Pd₂VTi₂Zr₃ (C2) by PET-OMat-S (machine-learned potential) -> atomic volume 18.1 Å³/atom
B2 CsBr, (110) plane strained biaxially by -0.8% by LDA -> atomic volume 35.0 Å³/atom
TaLiO₃ (Pnma), at a pressure of 12 GPa by HSE06 -> atomic volume 8.6 Å³/atom [observed: TaLiO3 (R3c) at ambient pressure: volume 10.56 Å³/atom (diffraction)]
Mg₂Ti₅ (C2/m) by r2SCAN -> atomic volume 18.1 Å³/atom
Ru₄VSc₃ (R3̄m) by PBEsol -> atomic volume 15.1 Å³/atom
Ni₃PdFe₃Co (Imm2) by PBEsol -> atomic volume 11.4 Å³/atom
RuB (P6̄m2), at a pressure of 3 GPa by PET-MAD-S 1.6 (machine-learned potential) -> atomic volume 9.9 Å³/atom
VMgPO₆ (Cm) by r2SCAN -> atomic volume 11.7 Å³/atom
rutile GeO2 (P42/mnm) by optPBE-vdW -> atomic volume 9.8 Å³/atom [observed: volume 9.22 Å³/atom (diffraction)]
GaY₂Sc₂P₅ (R3̄m) by PET-OMAD-S (machine-learned potential) -> atomic volume 19.4 Å³/atom
In2Ge2O7 (P43212) by PBEsol -> atomic volume 12.1 Å³/atom [observed: In2Ge2O7 (C2/m): volume 12.73 Å³/atom (300 K, diffraction)]
PdNiCo₃Fe₅ (Cm) by PBEsol -> atomic volume 11.5 Å³/atom